PBEsol gives In<sub>4</sub>AlP<sub>2</sub>Sb<sub>3</sub> (R3m, no. 160) (+1.5% biaxial strain in the (0001) plane) a lattice constant a of 4.433 Å, a lattice constant c of 53.42 Å, a density of 5.004 g/cm³, a mean distance to the nearest neighbour of 2.659 Å, a shortest distance from In to its first shell of neighbours of 2.538 Å and a longest distance from In to its first shell of neighbours of 2.804 Å. PBEsol gives GeSi<sub>3</sub>C<sub>4</sub> (R3m, no. 160) a lattice constant a of 2.935 Å, a lattice constant c of 35.10 Å, a density of 3.899 g/cm³, a mean distance to the nearest neighbour of 1.833 Å, a shortest distance from C to its first shell of neighbours of 1.763 Å and a longest distance from C to its first shell of neighbours of 1.987 Å. PBE+D3(BJ) gives W<sub>2</sub>Mo<sub>2</sub>S<sub>5</sub>Se<sub>3</sub> (P3m1, no. 156) (+1.5% biaxial strain in the (0001) plane) a lattice constant a of 3.246 Å, a lattice constant c of 24.55 Å, a density of 7.092 g/cm³, a mean distance to the nearest neighbour of 2.458 Å, a shortest distance from S to its first shell of neighbours of 2.419 Å and a longest distance from S to its first shell of neighbours of 2.423 Å. PBEsol gives CoPtNi<sub>4</sub>Cu<sub>2</sub> (P3m1, no. 156) a lattice constant a of 2.549 Å, a lattice constant c of 32.63 Å, a density of 11.14 g/cm³, a mean distance to the nearest neighbour of 2.456 Å, a shortest distance from Ni to its first shell of neighbours of 2.406 Å and a longest distance from Ni to its first shell of neighbours of 2.653 Å. PBEsol gives LaYAl<sub>2</sub>O<sub>6</sub> (I-42m, no. 121) (at 4 GPa) a lattice constant a of 5.230 Å, a lattice constant c of 7.519 Å, a density of 6.099 g/cm³, a mean distance to the nearest neighbour of 1.985 Å, a shortest distance from Y to its first shell of neighbours of 2.312 Å and a longest distance from Y to its first shell of neighbours of 2.312 Å. PBE+U gives EuCo9Si4 (I4/mcm) a lattice constant a of 7.741 Å and a lattice constant c of 11.51 Å. PBEsol gives RuPt2Ni (P4/mmm) (-1.2% uniaxial strain along [110]) a lattice constant a of 3.753 Å, a lattice constant c of 3.811 Å, a density of 17.01 g/cm³, a mean distance to the nearest neighbour of 2.637 Å, a shortest distance from Pt to its first shell of neighbours of 2.637 Å and a longest distance from Pt to its first shell of neighbours of 2.675 Å. Measurements on unstrained Na3OCl (Pm-3m) find a = 4.492 Å (295 K, powder X-ray diffraction). PBEsol gives Na<sub>3</sub>OCl (Pm-3m, no. 221) (-1% biaxial strain in the (111) plane) a lattice constant a of 4.464 Å, a density of 2.249 g/cm³, a mean distance to the nearest neighbour of 2.413 Å, a shortest distance from O to its first shell of neighbours of 2.232 Å, a longest distance from O to its first shell of neighbours of 2.232 Å and a strain normal to the (111) plane of 0.735 %. PBE gives Sr<sub>2</sub>PtO<sub>2</sub>S<sub>2</sub> (Imm2, no. 44) (+1% uniaxial strain along [001]) a lattice constant a of 4.118 Å, a lattice constant b of 4.591 Å, a lattice constant c of 14.30 Å, a density of 5.730 g/cm³, a mean distance to the nearest neighbour of 2.291 Å and a shortest distance from O to its first shell of neighbours of 2.056 Å. Measurements on YTaO4 (M' monoclinic, P2/c) find a = 5.295, b = 5.46, c = 5.108 Å (300 K, P2/a setting, powder XRD, on the paper's own axes) and a density of 7.55 g/cm³ (lightly doped phosphor). PBE gives M'-yttrium tantalate (P2/c, no. 13) (+0.8% biaxial strain in the (001) plane) a lattice constant a of 5.189 Å, a lattice constant b of 5.584 Å, a lattice constant c of 5.308 Å, a density of 7.255 g/cm³, a mean distance to the nearest neighbour of 1.993 Å and a shortest distance from O to its first shell of neighbours of 1.890 Å. PBE+U predicts that LaBCrO<sub>5</sub> (P3<sub>1</sub>, no. 144) has a lattice constant a of 7.117 Å and a lattice constant c of 6.869 Å. As measured, Zr3AlN (Cmcm) has a = 3.369, b = 11.498, c = 8.982 Å (single crystal, single-crystal X-ray diffraction, on the paper's own axes). PBE gives Zr<sub>3</sub>AlN (Cmcm, no. 63) (-1.5% biaxial strain in the (001) plane) a lattice constant a of 3.318 Å, a lattice constant b of 11.40 Å, a lattice constant c of 9.108 Å, a density of 6.067 g/cm³, a mean distance to the nearest neighbour of 2.383 Å and a shortest distance from N to its first shell of neighbours of 2.240 Å. rev-vdW-DF2 predicts that Al2B3N4P (Cm) has a lattice constant a of 22.44 Å, a lattice constant b of 2.890 Å, a lattice constant c of 3.443 Å, a density of 2.588 g/cm³, a mean distance to the nearest neighbour of 1.543 Å and a β of the conventional cell of 94.61 °. PBE predicts that Cu<sub>3</sub>MnSb<sub>2</sub> (P4mm, no. 99) has a lattice constant a of 4.038 Å, a lattice constant c of 6.309 Å, a density of 7.896 g/cm³ and a mean distance to the nearest neighbour of 2.653 Å. As measured, Tl2PdCl4 (P4/mmm) has a = 7.163, c = 4.282 Å (diffraction). PBE predicts that Tl<sub>2</sub>PdCl<sub>4</sub> (P4/mmm, no. 123) has a lattice constant a of 7.247 Å, a lattice constant c of 4.309 Å, a density of 4.821 g/cm³ and a mean distance to the nearest neighbour of 2.623 Å. When NiPS3 (C2/m) is measured, a = 5.81 Å (on the paper's own axes). PBE+D3(BJ) predicts that NiPS<sub>3</sub> (nickel phosphorus trisulfide) (C2/m, no. 12) (+1% biaxial strain in the (001) plane) has a lattice constant a of 5.805 Å, a lattice constant b of 10.06 Å, a lattice constant c of 6.428 Å, a density of 3.446 g/cm³, a mean distance to the nearest neighbour of 2.120 Å and a shortest distance from P to its first shell of neighbours of 2.045 Å. r²SCAN predicts that HfTiCSi (R3m, no. 160) (+3% biaxial strain in the (0001) plane) has a lattice constant a of 3.278 Å, a lattice constant c of 19.03 Å, a density of 7.493 g/cm³, a mean distance to the nearest neighbour of 2.341 Å, a shortest distance from Ti to its first shell of neighbours of 2.208 Å and a longest distance from Ti to its first shell of neighbours of 2.208 Å. r2SCAN+rVV10 gives NbZr<sub>2</sub>S<sub>6</sub> (P-3m1, no. 164) (at 3 GPa) a lattice constant a of 3.535 Å, a lattice constant c of 16.85 Å, a density of 4.258 g/cm³, a mean distance to the nearest neighbour of 2.520 Å and a mean distance from the Zr site to its 6 nearest neighbours of 2.531 Å. PBE predicts that LuY2Fe3Ge6 (Cmmm) has a lattice constant a of 5.421 Å, a lattice constant b of 18.58 Å and a lattice constant c of 8.201 Å. PBEsol gives CdMnTe<sub>2</sub> (Cm, no. 8) a lattice constant a of 7.674 Å, a lattice constant b of 4.501 Å, a lattice constant c of 7.716 Å, a density of 5.580 g/cm³, a mean distance to the nearest neighbour of 2.697 Å and a β of the conventional cell of 109.3 °. PBE predicts that W<sub>4</sub>Hf<sub>3</sub>Si<sub>5</sub> (Cm, no. 8) has a lattice constant a of 10.63 Å, a lattice constant b of 4.440 Å, a lattice constant c of 8.532 Å, a density of 11.63 g/cm³, a mean distance to the nearest neighbour of 2.540 Å and a β of the conventional cell of 90.93 °. PBE+D3(BJ) gives GaB<sub>5</sub>N<sub>3</sub>Sb<sub>3</sub> (C2, no. 5) (at 1.5 GPa) a lattice constant a of 8.839 Å, a lattice constant b of 5.051 Å, a lattice constant c of 9.440 Å, a density of 4.256 g/cm³, a mean distance to the nearest neighbour of 1.696 Å and a shortest distance from B to its first shell of neighbours of 1.380 Å. PBEsol predicts that MgPdTe<sub>4</sub> (P2<sub>1</sub>/c, no. 14) has a lattice constant a of 6.718 Å, a lattice constant b of 6.823 Å, a lattice constant c of 6.899 Å, a density of 6.733 g/cm³, a mean distance to the nearest neighbour of 2.732 Å and a β of the conventional cell of 90.66 °. PBE gives LuV<sub>4</sub>Si<sub>2</sub> (P4<sub>2</sub>/mnm, no. 136) a lattice constant a of 8.129 Å and a lattice constant c of 3.309 Å.